Lattice constant c, by material and method

HgS (P3121)
- expt.: 9.496 Å
- expt.: 9.5 Å (cinnabar)
- expt.: 9.51 Å (cinnabar)
- expt.: 9.54 Å (cinnabar)
- calculated, r²SCAN+D3(BJ): 9.6 Å
- calculated, GGA-PBE: 9.767 Å
- calculated, GGA-PBEsol: 9.508 Å

RbNdS2 (R-3m)
- expt.: 22.89 Å (α-NaFeO2 type, X-ray diffraction)
- expt.: 22.894 Å (293 K, diffraction)
- calculated, GGA-PBEsol: 22.62 Å

Na3Ca3AlP4 (P63mc)
- expt.: 7.027 Å (200 K, diffraction)
- calculated, r²SCAN: 7.023 Å

HoAu2 (I4/mmm)
- expt.: 8.94 Å (MoSi2 type)
- expt.: 8.934 Å (CaC2 type)
- expt.: 8.942 Å (diffraction)
- calculated, revPBE+D3: 8.936 Å
- calculated, PBE+D3: 8.95 Å
- calculated, r²SCAN: 8.955 Å
- calculated, DFT-LDA: 8.799 Å
- calculated, HSE: 8.98 Å
- calculated, optB88-vdW: 9.01 Å
- calculated, RPBE: 9.116 Å
- calculated, GGA-PBEsol: 8.891 Å

Hf2SnC MAX phase
- expt.: 14.38 Å (MAX phase)
- expt.: 14.37 Å (211 MAX phase, hexagonal, powder, 300 K, energy-dispersive synchrotron XRD)
- expt.: 14.39 Å (211 MAX phase)
- expt.: 14.388 Å
- calculated, GGA-PBE: 14.49 Å
- calculated, r²SCAN: 14.38 Å
- calculated, vdW-DF3-opt2: 14.35 Å
- calculated, GGA-PBEsol: 14.35 Å
- calculated, PBE0: 14.52 Å
- calculated, LAK: 14.52 Å
- calculated, DFT-LDA: 14.26 Å
- calculated, rVV10: 14.53 Å

HoBi2O4I (P4/mmm)
- expt.: 9.559 Å (diffraction)
- calculated, GGA-PBEsol: 9.494 Å

K2TcF6 (P-3m1)
- expt.: 4.614 Å (213 K, diffraction)
- expt.: 4.645 Å (K2GeF6 type)
- calculated, r²SCAN: 4.555 Å

hexagonal close-packed Sm
- expt.: 5.845 Å (β, hcp, above 734 C)
- expt.: 5.876 Å (diffraction)
- calculated, GGA-PBEsol: 5.919 Å

Sr3ScNiO6 (R-3c)
- expt.: 10.855 Å (powder XRD)
- calculated, PBE+U: 10.96 Å

K2PdF6 (P-3m1)
- expt.: 4.667 Å (diffraction)
- calculated, r²SCAN: 4.616 Å

Cs3ZnBr5 (I4/mcm)
- expt.: 15.141 Å (X-ray diffraction)
- calculated, r²SCAN: 15.21 Å
- calculated, GGA-PBEsol: 15 Å

chalcopyrite ZnSiAs2
- expt.: 10.89 Å (chalcopyrite)
- expt.: 10.88 Å
- calculated, r²SCAN: 10.93 Å
- calculated, DFT-LDA: 10.83 Å
- calculated, HSE: 10.92 Å
- calculated, B3LYP: 11.1 Å
- calculated, PBE+D3: 10.9 Å
- calculated, r²SCAN0: 10.86 Å
- calculated, PBE0: 10.92 Å
- calculated, GGA-PBE: 11.06 Å